B4PN3 in P-43m was studied in PBE+D3(BJ), where its Hill shear modulus equals 272.2 GPa, its isotropic Young's modulus in the Voigt–Reuss–Hill (VRH) scheme equals 617.2 GPa, its C11 equals 578.7 GPa, its C12 equals 132.1 GPa and its C44 equals 310.6 GPa. Mg5STe4 in R3m was studied in LAK, where its me* equals 0.30 m0. trigonal Te in P3221 was studied in r2SCAN+D4, where its calculated bandgap equals 0.34 eV. Measurements on it find a band gap of 0.33 eV. Within DFT (PBEsol), Mg3MnO4 in C2/m is found to have a me* of 0.34 m0.